With ωB97X, we obtain for Al3P2As [P3m1] (+1.5% biaxial strain parallel to (0001)) a calculated minimum direct band gap of 7.567 eV.
Calculations on the indium scandium aluminum nitride InScAl3N5 [R3m] (-2.4% [0001] uniaxial strain) with HSE12 yield a calculated minimum direct band gap of 3.350 eV, a strain energy of 7.690 meV per atom and a uniaxial stress (tension positive) of -8.397 GPa.
Calculations on the gallium aluminum antimonide Ga2AlSb3 [P3m1] with optB88-vdW (remark: doubtful: the gap is so narrow that the bands may be crossed or inverted) yield a calculated minimum direct band gap of 0.091 eV.
Calculations on the gallium scandium indium nitride GaScIn2N4 [Cm] (-1% biaxial strain parallel to (100)) with DD-r2SCANH yield a calculated minimum direct band gap of 2.978 eV.
Calculations on ordered Mg0.5Hg0.5O [R-3m] (P = 8 GPa) with evGW0@r2SCAN yield a calculated minimum direct band gap of 3.620 eV.
With DFT (PBEsol), we obtain for Rb2LiTlI4 [P2/m] a calculated minimum direct band gap of 3.202 eV.
Calculations on the hafnium titanium rhodium antimonide Hf3TiRh4Sb4 [P-43m] with DD-r2SCANH yield a calculated minimum direct band gap of 1.546 eV.
With HSE06 hybrid DFT, we obtain for chalcopyrite CuInSe2 a calculated minimum direct band gap of 0.771 eV. As measured, it has a band gap of 1.05 eV (optical absorption).
Calculations on the tin zinc sulfide SnZnS2 [R3m] (-0.75% biaxial strain parallel to (0001)) with HSE06 hybrid DFT yield a calculated minimum direct band gap of 1.912 eV.
Calculations on GaAlN2 [R3m] (at 2 GPa) with GW (G₀W₀@r2SCAN) yield a calculated minimum direct band gap of 4.436 eV.
With r2SCAN meta-GGA, we obtain for the gold indium telluride AuInTe2 [P1] (-1.6% biaxial strain parallel to (001)) a calculated minimum direct band gap of 1.337 eV.
With HSE06 hybrid DFT, we obtain for Ba6Se3TeS2 [C2/m] (-2% biaxial strain in the (001) plane) a calculated minimum direct band gap of 2.589 eV.
Calculations on the hafnium zirconium titanium oxide Hf2ZrTiO8 [Cmm2] (-2.4% biaxial strain parallel to (001)) with HSE06 hybrid DFT yield a calculated minimum direct band gap of 4.420 eV, a strain energy of 17.09 meV per atom and a ⟨σ_∥⟩ (tension positive) of -9.737 GPa.
With r2SCAN meta-GGA, we obtain for the indium aluminum arsenide In6AlAs7 [R3m] (in the In6AlP7 lattice) a calculated minimum direct band gap of 0.869 eV.
With GLLB-SC, we obtain for ordered Hf0.5Zr0.5O2 [Cmmm] (P = 9 GPa) a calculated minimum direct band gap of 6.849 eV.
Calculations on the barium lutetium oxide BaLu2O4 [Fd-3m] with RS-DDH yield a calculated minimum direct band gap of 5.764 eV.